Simulation summary

We ran TM on K2ZnSe2 (Ibam) and found that its theoretical lowest direct bandgap is 2.419 eV. Experiment gives it a band gap of 3.4 eV (powder, diffuse reflectance).